First-principles data

## KFeCl4 (P21/c), (001) surface, 14.6 Å film
r2SCAN+rVV10 results
highest spin magnetic moment among all atomic sites: 3.902 μ_B

## wurtzite gallium(III) phosphide, substitutional tellurium impurity at the gallium site, substitution level 1/18
HLE16 results
calculated max. energy gap near EF: 0.409 eV
calculated energy gap between occupied and unoccupied states: 0.000 eV
experiment: GaP (P63mc): band gap 2.19 eV (nanostructure, film, 10 K, photoluminescence excitation)